Computed values

[DFT (LDA)] PbTiO3 [P21/m]: volume = 14.3 A^3/atom [lab value: PbTiO3 (P4mm): volume 12.67 Å³/atom (158 K, diffraction)]
[DFT (r2SCAN)] VCu3Zn2 [P4/mmm]: volume = 12.4 A^3/atom
[DFT-PBEsol] Sc2In2AlN5 [R-3m]: n_avg (long-wavelength limit, mean over directions) = 2.988
[PET-OMAD-S+D3(BJ) (machine-learned potential)] In2Ga4NP4As [P1]: min. optical phonon freq. at Γ (imag. as negative) = 57.46 cm^-1